{"compound": "tantalum mononitride", "space_group": "I4_1md, #109", "method": "HSEsol", "calculated lowest direct bandgap [eV]": 1.354}
{"compound": "RbAgSc2S4", "space_group": "P-6m2, #187", "system": "on the lattice of RbKSc2S4", "method": "TPSS", "calculated lowest direct bandgap [eV]": 2.190}
{"compound": "Ga4SeS3", "space_group": "Cm, #8", "method": "PBEsol+D3(BJ)", "calculated lowest direct bandgap [eV]": 1.243}
{"compound": "AuBiOTe", "space_group": "P4/nmm, #129", "method": "r2SCAN+D4", "calculated lowest direct bandgap [eV]": 0.516}
{"compound": "RbSiH2", "space_group": "C2", "method": "HSE06 hybrid DFT", "calculated lowest direct bandgap [eV]": 3.036}
{"compound": "AlBN2", "space_group": "P-4m2, #115", "system": "at 4 GPa", "method": "TASK", "calculated lowest direct bandgap [eV]": 4.284}
{"compound": "yttrium scandate", "space_group": "Imma, #74", "system": "at 5 GPa", "method": "HSE06 hybrid DFT", "calculated lowest direct bandgap [eV]": 5.344}
{"compound": "In2Al4P3As3", "space_group": "P3m1, #156", "system": "+2% biaxial strain in the (0001) plane, other dimensions held", "method": "r2SCAN meta-GGA", "calculated lowest direct bandgap [eV]": 1.294}
{"compound": "TaNO", "space_group": "C2/m, #12", "system": "-2.4% biaxial strain in the (001) plane", "method": "DFT-LDA", "calculated lowest direct bandgap [eV]": 2.330, "experimental value": "unstrained TaNO (C2/m): smallest direct gap = 2.59 eV (powder, optical)"}
{"compound": "Sr2Sn", "space_group": "Fm-3m, #225", "method": "PBEsol+SOC", "calculated lowest direct bandgap [eV]": 0.397}
{"compound": "indium sesquioxide", "space_group": "C2/m, #12", "method": "HSE06 hybrid DFT", "calculated lowest direct bandgap [eV]": 2.204, "experimental value": "In2O3 (Ia-3): band gap = 2.7 eV"}
{"compound": "RbAgCdTe2", "space_group": "I-4m2, #119", "system": "on the lattice of RbNaCdTe2", "method": "BLYP", "calculated lowest direct bandgap [eV]": 0.635}
{"compound": "inverse perovskite potassium auride oxide", "method": "HSE06 hybrid DFT", "calculated lowest direct bandgap [eV]": 1.517}
{"compound": "lead hafnate", "space_group": "P2_1/m, #11", "method": "WC", "calculated lowest direct bandgap [eV]": 2.866, "experimental value": "PbHfO3 (perovskite, Pbam): band gap = 3.4 eV (optical measurement)"}
{"compound": "Ag2ScBSe4", "space_group": "I-4", "method": "DD-r2SCANH", "calculated lowest direct bandgap [eV]": 2.870}
{"compound": "Ag2HfSeTe2", "space_group": "Cmc2_1, #36", "method": "HSE06 hybrid DFT", "calculated lowest direct bandgap [eV]": 0.766, "orientationally averaged effective hole mass (harmonic average) [m0]": 0.239}